Simulation summary

HSE predicts that Sb4CuNiC2S4 in Cm has a volume of 19 Å³ per atom.
GGA-PBEsol predicts that ordered Hg0.5Zn0.5Te in #122 has a volume of 31 Å³ per atom.
PET-OMat-S (machine-learned potential) predicts that InTi3 in #63 has a volume of 18 Å³ per atom.
r2SCAN+D3(BJ) predicts that InRh3Mg2 in #65 has a volume of 15 Å³ per atom.
Experimentally, YCuW2O8 (P1) has a volume of 12.59 Å³/atom (diffraction). PET-OMat-S (machine-learned potential) gives YCuW2O8 in P-1 a volume of 13 Å³ per atom.
DFT-LDA predicts that In3SbTe6 in #6 has a volume of 30 Å³ per atom.
GGA-PBEsol predicts that Sc4Ge2N in #139 has a volume of 18 Å³ per atom.
GGA-PBEsol predicts that SnWS3Te in #44 has a volume of 25 Å³ per atom.
MACE-MPA-0 (machine-learned potential) gives HgGe2Se2Te in Cm a volume of 26 Å³ per atom.
GGA-PBEsol predicts that ordered LaTe0.5Se0.25S0.25 in #10 has a volume of 29 Å³ per atom.
MACE-MPA-0 (machine-learned potential) gives ordered BaYSb0.5As0.5 in #63 a volume of 34 Å³ per atom.
r²SCAN gives Al3AgCu2Y3 in #174 a volume of 20 Å³ per atom.